Computed values

| compound | symmetry | system | functional | result | experiment |
|---|---|---|---|---|---|
| CoNi₃Te₈ | #166 | - | r²SCAN | shear modulus 18 GPa; Young's modulus 47 GPa | - |
| Na2LiBa4AgTe4F4 | P-4m2 | (112) surface | r2SCAN+rVV10 | surface energy 0.47 J/m2 | - |
| F₅RbSi | #14 | - | r2SCAN+rVV10 | energy of formation -3.45 eV/atom | - |
| LuNb₃O₁₃Pb₄ | #1 | - | r²SCAN | energy of formation -2.47 eV/atom | - |
| Fe₃Sn | #166 | - | r²SCAN | volume 14.1 Å³/atom | Fe3Sn (P63/mmc): volume 13.98 Å³/atom (diffraction) |
| BiCsMg | #62 | - | r2SCAN+rVV10 | energy of formation -0.54 eV/atom | - |
| CdF₆Si | #148 | - | r²SCAN | energy of formation -3.09 eV/atom | - |
| B₁₇Si₃Ti₁₀ | #63 | - | r²SCAN | energy of formation -0.99 eV/atom | - |